First-principles data

According to HSE06+D3, SeOF2 (Pca21) has a V/N of 16.5 A^3/atom. In the lab, it shows a volume of 16.44 Å³/atom (diffraction).

At the PBEsol level, tetragonal LaCoGe (P4/nmm, No. 129) (spin-polarized, FM) shows a V/N of 19.8 A^3/atom. Measurements on LaCoGe (P4/nmm) find a volume of 20.60 Å³/atom (diffraction).

At the r²SCAN level, orthorhombic La3Li2Sn2 (Immm, No. 71) (+2.4% (001) biaxial strain) shows a V/N of 30.6 A^3/atom.

At the SevenNet-0+D3(BJ) (machine-learned potential) level, orthorhombic BaCa4Bi2O2 (Pmm2, No. 25) shows a V/N of 26.2 A^3/atom.

At the HSEsol level, tetragonal CdMnGe (P4/nmm, No. 129) shows a V/N of 18.7 A^3/atom.

According to PET-OMat-S (machine-learned potential), cubic Tm3PbGe (Pm-3m, No. 221) has a V/N of 30.1 A^3/atom.

According to r²SCAN, HgTl2PbBr4 (C2/m) has a V/N of 34.5 A^3/atom.

At the EAM (force field) level, monoclinic FeCoPtNi (P2/m, No. 10) (-1% (100) biaxial strain) shows a V/N of 11.4 A^3/atom.

At the PBEsol level, orthorhombic CaPb2Te3 (Immm, No. 71) (uniaxial strain ε = +0.5% along [010]) shows a V/N of 32.9 A^3/atom.

According to MACE-MPA-0 (machine-learned potential), rhombohedral divanadium trioxide (-0.5% (11-20) biaxial strain) has a V/N of 10.6 A^3/atom. Experiment gives unstrained V2O3 (R-3c) a volume of 9.88 Å³/atom (diffraction).

At the r2SCAN+D3(BJ) level, hexagonal NbW3Se6Te2 (P-6m2, No. 187) (uniaxial strain ε = -1.6% along [1-100]) shows a V/N of 21.8 A^3/atom.

At the r²SCAN level, rhombohedral Hg2SSe (R3m, No. 160) (R3m configuration, 50% heteroatomic pairs) shows a V/N of 27.9 A^3/atom.

According to SevenNet-l3i5 (machine-learned potential), RbCu4Bi3 (P4/mmm) has a V/N of 24.6 A^3/atom.

According to MACE-MPA-0 (machine-learned potential), trigonal CdGeTeO6 (P312, No. 149) has a V/N of 12.5 A^3/atom.

At the PBEsol level, orthorhombic Co3Ga (Cmcm, No. 63) (spin-polarized, FM) shows a V/N of 11.1 A^3/atom.

According to PBEsol, tetragonal Ge5MoRh4 (P4/mmm, No. 123) has a V/N of 14.1 A^3/atom.

According to PBEsol, orthorhombic InGaN2 (Cmmm, No. 65) has a V/N of 11.5 A^3/atom.

At the r²SCAN level, rhombohedral W6Ni7 (R-3m, No. 166) (+0.5% (0001) biaxial strain) shows a V/N of 12.8 A^3/atom.

At the r²SCAN level, monoclinic LaZnSi2 (P21/m, No. 11) (uniaxial strain ε = +1.5% along [100]) shows a V/N of 20.1 A^3/atom.

At the PET-OMat-S (machine-learned potential) level, Ta2NbIr3Ga3 (Amm2) (Amm2 order with 67% unlike pairs) shows a V/N of 15.8 A^3/atom.

At the r²SCAN level, orthorhombic Rb2K2Mg2SnSi (Amm2, No. 38) shows a V/N of 38.9 A^3/atom.

At the r²SCAN level, Fe8Al3 (R-3m) (spins ferromagnetic) shows a V/N of 12.1 A^3/atom.

According to PET-OMat-S+D3(BJ) (machine-learned potential), triclinic C14H14N4O6 (P-1, No. 2) (at 1.5 gigapascals) has a V/N of 8.3 A^3/atom. When C14H14N4O6 (P-1) at ambient pressure is measured, the volume is 9.09 Å³/atom (100 K, diffraction).

At the PBEsol level, tetragonal NiAl4 (I4/m, No. 87) (-2.4% (001) biaxial strain) shows a V/N of 13.9 A^3/atom.

According to PBEsol, C40 chromium disilicide has a V/N of 11.7 A^3/atom. When it is measured, the volume is 12.02 Å³/atom (diffraction).

According to MACE-MPA-0 (machine-learned potential), cubic HfFeRhIn (F-43m, No. 216) has a V/N of 16.3 A^3/atom.

At the LDA level, monoclinic Ca3Ag2AsP3 (Cm, No. 8) shows a V/N of 20.3 A^3/atom.

At the SevenNet-l3i5 (machine-learned potential) level, CoPtCu5 (R3m) shows a V/N of 12.6 A^3/atom.

At the r2SCAN+rVV10 level, monoclinic IrCo2NiGe4 (Pm, No. 6) shows a V/N of 13.7 A^3/atom.

At the PBEsol level, tetragonal Co5Ru4 (I4/mmm, No. 139) shows a V/N of 11.5 A^3/atom.

At the r2SCAN+SOC level, tetragonal iridium(IV) oxide (P42/mnm, No. 136) shows a V/N of 10.7 A^3/atom. In the lab, IrO2 (P42/mnm) shows a volume of 10.68 Å³/atom (diffraction).

At the PBEsol level, NiCo3Al4 (P4/mmm) shows a V/N of 11.4 A^3/atom.